1. tetragonal LiLaSb₂O₇ (space group #119): revPBE calculated band gap 0.19 eV
2. TiWO5 (space group Pm), at 5 GPa: DFT-r2SCAN longest distance from Ti to its first shell of neighbours 2.088 Å, change in volume -3.092 %
3. hexagonal AlBP₂ (space group #187): PET-OMat-S+D3(BJ) (machine-learned potential) volume 19.3 Å³ per atom
4. wurtzite mercury selenide (space group #186): r2SCAN+D3(BJ) calculated band gap 0.00 eV; vs lab value: HgSe (F-43m): band gap = 0.0 eV (zero-gap material)
5. AlMoCo2 (space group Cmmm): SCAN density of states within about 0.2 eV of the Fermi level 0.654 states/eV per atom, mean Fermi velocity 3.117 10⁵ m/s
6. Sr2TiMnO6 (space group P4/mmm), +2% uniaxial strain along [100]: DFT (LDA) (remark: not the ground state) volume 11.1 Å³ per atom
7. InGaSbAs (space group P3m1): optB88-vdW formation energy -0.14 eV per atom
8. trigonal Ag₅MnAsO₆ (space group #163): PBE+U formation energy -0.98 eV per atom
9. monoclinic TaSi₃C₂Ge₂ (space group #8): PET-OMAD-S (machine-learned potential) formation energy 0.07 eV per atom
10. tetragonal Sc₃P₂ (space group #83), -1.5% biaxial strain in the (001) plane: DFT-r2SCAN calculated band gap 0.00 eV
11. trigonal CdZnTe₂ (space group #156): DFT-PBE electron effective mass 0.06 electron masses
12. MgNb2O6 (space group P-421m), +1.5% uniaxial strain along [110]: MACE-MPA-0 (machine-learned potential) volume 12.2 Å³ per atom; vs lab value: unstrained MgNb2O6 (Pbcn): volume = 11.31 Å³/atom (diffraction)
13. rhombohedral MnCo₃Ni (space group #160), at 2 GPa: DFT-r2SCAN magnetic moment 1.76 μB per atom
14. rhombohedral PbSnPSb (space group #160): LAK density of states within about 0.2 eV of the Fermi level 0.453 states/eV per atom, mean Fermi velocity 7.189 10⁵ m/s
15. Na3AgFeO3 (space group Cc): DFT-r2SCAN largest spin moment on one atom 3.550 μB
16. cubic LiPdAl₂ (space group #225): SCAN volume 13.7 Å³ per atom; vs lab value: volume = 13.81 Å³/atom (diffraction)
17. Pr2Cr12Ni9C6 (space group Fm-3m): DFT-PBE volume 10.8 Å³ per atom
18. hexagonal PbZnTe₂ (space group #187): PBEsol+D3 (remark: doubtful: it includes the strain energy of another functional's geometry) formation energy -0.06 eV per atom
19. hexagonal close-packed nickel, +0.8% uniaxial strain along [1-100]: DFT-PBEsol lowest optical phonon at the zone centre (negative if imaginary) 142.1 cm⁻¹
20. orthorhombic CoPtCu₂ (space group #47): MACE-MPA-0 (machine-learned potential) shear modulus (Hill average) 60.28 GPa, Young's modulus (Hill average) 161.5 GPa, Poisson's ratio (Hill average) 0.340, longitudinal speed of sound in a polycrystal 4.489 km/s, transverse speed of sound in a polycrystal 2.211 km/s, elastic Debye temperature 315.7 K
21. wurtzite silicon carbide, -0.5% uniaxial strain along [11-20]: EDIP (force field) energy relative to the unstrained cell 0.324 meV/atom, uniaxial stress, positive in tension -1.978 GPa
22. germanium disulfide, free-standing 2D crystal, +3% uniaxial strain in its plane, at right angles to a shortest lattice vector, other dimensions held: HSE06@PBE calculated band gap 2.25 eV
23. orthorhombic CoFe (space group #65), -3% biaxial strain in the (001) plane: DFT-PBE magnetic moment 2.16 μB per atom; vs lab value: unstrained CoFe (Pm-3m): saturation moment per atom = 2.5 μB (0 K)
24. monoclinic CdMg₃O₄ (space group #6): DFT (LDA) hole mass (harmonic mean over directions) 1.070 m_e
25. trigonal WVS₂Se₂ (space group #164), on the lattice of WMoS2Se2: PBE+D3(BJ) mean distance to the nearest neighbour 2.420 Å, mean distance from the V site to its 6 nearest neighbours 2.413 Å
26. trigonal TiTaTe₄ (space group #164), -4.5% uniaxial strain along [11-20]: r2SCAN+rVV10 density of states within about 0.2 eV of the Fermi level 0.571 states/eV per atom
27. monoclinic V₃MoSe₆Te₂ (space group #6): rev-vdW-DF2 density 6.332 g/cm³, mean distance to the nearest neighbour 2.527 Å, lattice constant a 5.855 Å, lattice constant b 3.376 Å, lattice constant c 12.97 Å, β of the conventional cell 90.35 °
28. hexagonal W₃MoS₈ (space group #187), -4.5% biaxial strain in the (0001) plane: GFN1-xTB (tight binding) energy relative to the unstrained cell 53.84 meV/atom, mean in-plane stress, positive in tension -12.16 GPa
29. cubic indium (space group #221): LDA (VWN) density of states within about 0.4 eV of the Fermi level 0.559 states/eV per atom
30. trigonal CuNiAl₃ (space group #156), on the lattice of PtNiAl3: DFT-PBE mean distance to the nearest neighbour 2.502 Å, mean distance from the Cu site to its 11 nearest neighbours 2.650 Å
31. Ga3P2As (space group Imm2): HSE06@PBE calculated band gap 2.13 eV
32. cubic Ag₃Sb (space group #221), at 5 GPa: PW91 density of states within about 0.2 eV of the Fermi level 0.278 states/eV per atom